Computed values

GGA-PBEsol predicts that chalcopyrite CuInSe2 (I-42d) (+2% biaxial strain in the (001) plane) has a volume of 24.4 Å³/atom. As measured, unstrained CuInSe2 (I-42d) has a volume of 24.29 Å³/atom (diffraction). SevenNet-l3i5 (machine-learned potential) predicts that Sr4As2O (I4/mmm) has a volume of 28.1 Å³/atom. GGA-PBE predicts that Sr2TiVO6 (P4/mmm) ((100) in-plane biaxial strain of +0.8%) has a volume of 12.1 Å³/atom. GFN1-xTB (tight binding) gives ZnC6 (P6/mmm) a volume of 15.0 Å³/atom. SevenNet-l3i5 (machine-learned potential) gives R8 Si (R-3) (remark: doubtful) a volume of 18.4 Å³/atom. In experiments on Si (Fd-3m), the volume is 20.02 Å³/atom (diffraction). GGA-PBEsol gives Hf3ZrO8 (P4/mmm) a volume of 10.6 Å³/atom. SevenNet-l3i5 (machine-learned potential) gives Ag2ZnPbS4 (I-42m) ((100) in-plane biaxial strain of -1.2%) a volume of 24.1 Å³/atom. GGA-PBEsol gives GeSi3O8 (P2/m) (under uniaxial strain of -0.8% in the [100] direction) a volume of 8.2 Å³/atom. PBE+D3(BJ) predicts that PbVCSn (Pmm2) has a volume of 21.3 Å³/atom. rev-vdW-DF2 gives GeBi3SbTe7 (P3m1) ((0001) in-plane biaxial strain of +2.4%) a volume of 33.6 Å³/atom. GGA-PBE predicts that Ca2SiCO6 (R32) ((0001) in-plane biaxial strain of +1.2%) has a volume of 13.7 Å³/atom. GGA-PBE gives ScPb2TaO6 (Amm2) (+3% biaxial strain in the (100) plane) a volume of 14.8 Å³/atom. GGA-PBEsol gives anosovite-type tantalum(V) nitride ((001) in-plane biaxial strain of -2%) a volume of 12.4 Å³/atom. In the lab, unstrained Ta3N5 (Cmcm) shows a volume of 12.73 Å³/atom (diffraction). GGA-PBEsol gives Ge3Si3N8 (C2) a volume of 10.4 Å³/atom. MACE-MPA-0+D3(BJ) (machine-learned potential) predicts that zirconium(IV) sulfide (P2_1/c) ((001) in-plane biaxial strain of +1.2%) has a volume of 19.5 Å³/atom. PET-OMat-S+D3(BJ) (machine-learned potential) predicts that Ga2Sb2S3Te3 (Cm) has a volume of 27.2 Å³/atom.